| Formula | Space group | Method | Remark | Formation energy [eV per atom] | experiment |
|---|---|---|---|---|---|
| TaWAl6 | Cmmm | PET-OMat-S (machine-learned potential) | - | -0.2 | - |
| ScAgS2 | P3m1 | SCAN | doubtful: it includes the strain energy of another functional's geometry | -1.5 | - |
| TiMoN2 | P63/mmc | r2SCAN+SOC | - | -1.1 | - |
| A15 V3Pt | Pm-3n | BLYP | - | -0.4 | - |
| K4Cl3F | Pm-3m | PBE | - | -2.1 | - |
| TaAl3 | P4/mmm | LDA | - | -0.1 | TaAl3 (I4/mmm): formation enthalpy = -26.1 kcal/mol (298 K) |
| AlIn2N2P | I-4m2 | PBEsol | - | -0.3 | - |
| Zr2Ni | I4/mcm | PBE | - | -0.3 | formation enthalpy = -93.61 kJ/mol, or -0.3234 eV/atom (298 K, direct synthesis calorimetry) |